Computed values

According to r²SCAN, Be2Ga2Al4O11 in C2/c has a theoretical band gap of 5.22 eV.
According to r2SCAN+rVV10, cubic ZnIn2S4 in Fd-3m has an energy of formation of -0.84 eV/atom.
At the HSE level, ZnMoN2 in P63mc shows a theoretical least direct gap of 2.04 eV.
At the derived from HSE06, and from the study of self-trapping (r2SCAN, with the carrier's self-interaction removed), with any spin-orbit correction level, Ba3SnMo4O16 in C2 shows a theoretical band gap, with any spin-orbit shift, less the depth of the self-trapped hole's level of 1.52 eV.
According to r²SCAN, Ir2Te3 in R-3c has a net moment of 0.00 μB/atom.
According to r²SCAN, ScCo3Al6Si2 in P6/mmm has a density of 4.39 g/cm³, an energy above competing phases of 284 meV/atom, a cohesive energy of 4.30 eV/atom and a states at Fermi level of 0.36 per eV per atom.
According to r²SCAN, the (111) surface of VWMn2Fe2AlSi in P-4m2 (no spin) has a work function of 4.34 eV.
At the r2SCAN+rVV10 level, Nb2Te3SeI4 in P1 shows a theoretical least direct gap of 0.94 eV.
At the r²SCAN level, SrLaIrH6Te in P2/m shows a density of 6.19 g/cm³, an energy above competing phases of -10 meV/atom and a cohesive energy of 3.82 eV/atom.
According to r²SCAN, ordered In0.25Al0.75N (230) in Pmn21 has a surface energy of 2.15 J/m2.
According to r²SCAN, Cs2ZrTe3O12 in P4332 has a density of 5.56 g/cm³, an energy above competing phases of 11 meV/atom and a cohesive energy of 4.44 eV/atom.
According to HSE, TiSn2O4 in P42/mbc has a theoretical band gap of 1.91 eV. When TiSn2O4 (P42/mbc) is measured, the band gap is 1.5 eV (powder, surface photovoltage spectroscopy).
According to the study of a defect (r2SCAN+rVV10, against HSE06's band edges), H_i in 3C-SiC in F-43m has a defect's formation energy in mid-gap, under the growth that favours it of 2.37 eV.
According to r²SCAN, Vac_O^{×} in ZrAs2O7 in P21/c (in the oxygen-rich limit) has a defect formation energy of 2.36 eV.
At the HSE level, CaY2HfTe6 in C2/m shows a theoretical least direct gap of 2.09 eV and a theoretical band gap with spin-orbit coupling of 1.05 eV.
According to r2SCAN+rVV10, CaThGeTe in P4/mmm has a bulk modulus of 65 GPa.
At the HSE level, SrBe3O4 in P-62c shows a theoretical band gap of 5.73 eV.
At the r²SCAN level, a neutral In vacancy in Mn2InN in Cmcm shows a change of the net moment by a vacancy of 0.09 μB.
According to r²SCAN, Hf2TiO6 in Cc has a volume of 10.9 Å³/atom.
According to a search for hops corrected in HSE06 (with a learned potential, which alone relaxed some or all structures), CaTiV2O7 in Pnma (ion: Cu, by: interstitial, directions: 1) (remark: here with no correction for the supercell's size) has a migration barrier for interstitial Cu along the easiest path, by HSE06 of 0.67 eV.
At the r2SCAN+rVV10 level, Zn4GeTe5 in P3m1 shows a density of 5.75 g/cm³, an energy above competing phases of 28 meV/atom and a cohesive energy of 2.74 eV/atom.
At the r²SCAN level, Y8AlSi2O16(AsO4) in P1 shows a bulk modulus of 91 GPa.
According to HSE, Ga3BAs4 in Pmn21 has a theoretical band gap of 1.43 eV.
According to HSE, NaMnW2O8 in P-1 has a theoretical band gap of 2.79 eV.